Computed values

r²SCAN gives AgMnTeO6 (P-31c) a volume of 11.7 Å^3/atom.
r²SCAN predicts that Ni4GeB (Pnma) has a volume of 10.2 Å^3/atom.
r2SCAN+rVV10 predicts that zinc-blende AlP (F-43m) has a volume of 20.5 Å^3/atom.
HSEsol gives La4Cu2O4(SO4)Se2 (Ccce) a volume of 15.5 Å^3/atom.
r²SCAN predicts that Ru2AlSi (Fm-3m) has a volume of 12.6 Å^3/atom.
r²SCAN gives W2O5 (tungsten pentoxide) (C2/c) a volume of 11.7 Å^3/atom.
r²SCAN gives ordered Zn2In0.75Ga1.25O5 (P1) a volume of 11.6 Å^3/atom.
r²SCAN predicts that B5CN4 (Pmma) has a volume of 6.0 Å^3/atom.
HSEsol predicts that BaMg16Zn15Te32 (C2) has a volume of 31.1 Å^3/atom.
r²SCAN gives BiRh2Te3 (Pc) a volume of 23.3 Å^3/atom.
r²SCAN predicts that Pt2Ga3Al (Pn-3m) has a volume of 17.3 Å^3/atom.
r2SCAN+rVV10 gives GaAsO4 (gallium arsenate) (P2/c) a volume of 13.0 Å^3/atom. Experiment gives GaAsO4 (P3121) a volume of 13.61 Å³/atom (173 K, diffraction).
r²SCAN predicts that MnNb3O6 (C2/m) has a volume of 11.8 Å^3/atom. In experiments on MnNb3O6 (Immm), the volume is 11.77 Å³/atom (298 K, diffraction).
r2SCAN+rVV10 predicts that La4Mg3MnBi4 (P-42m) has a volume of 28.8 Å^3/atom.
r²SCAN predicts that Ag4TiSn3Te8 (R-3m) has a volume of 27.3 Å^3/atom.
r2SCAN+rVV10 gives InTe (C2/m) a volume of 35.5 Å^3/atom. Measurements on InTe (Fm-3m) find a volume of 29.22 Å³/atom (diffraction).
r²SCAN gives Pd5AgAu3In (P4/nmm) a volume of 16.3 Å^3/atom.
GGA-PBEsol predicts that Bi2Si2O7 (C2/m) has a volume of 13.9 Å^3/atom.
r²SCAN predicts that NaRuSi (P4/nmm) has a volume of 19.4 Å^3/atom.
GGA-PBEsol gives Rh2WO6 (P-31m) a volume of 10.3 Å^3/atom.
r2SCAN+rVV10 predicts that Na4O(OH)2 (I4/mmm) has a volume of 12.5 Å^3/atom.
r²SCAN predicts that Hf3V2Si3 (P63/mcm) has a volume of 16.1 Å^3/atom.
r²SCAN gives Ta3Co2Si (Fd-3m) a volume of 14.2 Å^3/atom.
r²SCAN predicts that Li2Ga2SiTe2S4 (I-42d) has a volume of 24.2 Å^3/atom.
r²SCAN gives Ca4As2Se (I-42d) a volume of 25.3 Å^3/atom.
r²SCAN gives SrRu2Ge2 (I4/mmm) a volume of 19.3 Å^3/atom.
r²SCAN gives W2AlC (P63/mmc) a volume of 13.2 Å^3/atom.
r²SCAN predicts that Hf2MoC3 (P-3m1) (without spin polarization) has a volume of 11.7 Å^3/atom.
r2SCANh predicts that PbZn15Sn16O48 (R3) has a volume of 11.3 Å^3/atom.
r²SCAN gives Y2Ir7 (P63/mmc) a volume of 17.4 Å^3/atom.
r2SCAN+rVV10 gives Mn3Pd2 (P2/m) a volume of 14.5 Å^3/atom.
r²SCAN gives PdAu2 (Immm) a volume of 16.6 Å^3/atom.